Computed values

SCAN run on CaGeO3 perovskite [Pnma] finished: formation energy = -2.48 eV atom⁻¹; vs experiment: CaGeO3 (P-1): formation enthalpy -1280 kJ/mol (298 K, thermochemical tables)
MS2 run on praseodymium scandium oxide PrScO3 [Pnma] finished: unit-cell edge length a = 5.782 Å, b lattice parameter = 8.046 Å, c = 5.596 Å; vs experiment: a = 5.78, b = 8.024, c = 5.607 Å (orthorhombic perovskite, Pnma setting, powder X-ray diffraction, on the paper's own axes)
RPBE run on Na2Zn3(SeO3)4 [C2/c] finished: volume = 16.8 A^3/atom; vs experiment: volume 14.16 Å³/atom (293 K, diffraction)
vdW-DF3-opt2 run on Zr-Al compound Zr3Al [Pm-3m] finished: formation energy = -0.31 eV atom⁻¹
r2SCAN+D3 run on zircon-type EuVO4 finished: spin magnetic moment μS on the europium atom = 5.93 Bohr magnetons
HSEsol run on orthorhombic KClO4 finished: ε(0) = 6.6; vs experiment: static permittivity 5.9 (295 K, dielectric measurement at 2 MHz)
revPBE run on MgAl2O4 spinel [Fd-3m] finished: maximum phonon frequency at Γ with the non-analytical term correction = 803 cm-1
LDA run on kagome Fe3Sn2 finished: unit-cell edge length a = 5.190 Å, c = 19.095 Å; vs experiment: a = 5.344, c = 19.845 Å (rhombohedral)
r2SCAN+rVV10 run on BaPd(IO3)4 [P1] finished: formation energy = -0.78 eV atom⁻¹
PBEsol run on Li2In2GeS6 [Cc] finished: unit-cell edge length a = 12.154 Å, b lattice parameter = 7.092 Å, c = 12.123 Å, β angle = 110.36 deg; vs experiment: a = 12.165, b = 7.084, c = 12.131 Å (single crystal, 296 K, single-crystal diffraction, on the paper's own axes)
r2SCANh run on rock salt KBr finished: bulk elastic modulus = 16 GPa; vs experiment: bulk modulus 15.55 GPa (298 K, adiabatic)
r2SCAN0 run on tetradymite-type Sb2Te2Se finished: Debye characteristic temperature = 155 K